[r²SCAN] Ra3Ga3NbSi2O14 (space group P321) (remark: without LO-TO splitting): ω_max(Γ) = 998 cm⁻¹
[r²SCAN] α-LiNH2 (space group I-4) (remark: without LO-TO splitting): ω_max(Γ) = 3507 cm⁻¹; vs experiment: highest zone-centre phonon 3310 cm⁻¹ (powder, FT-IR transmission)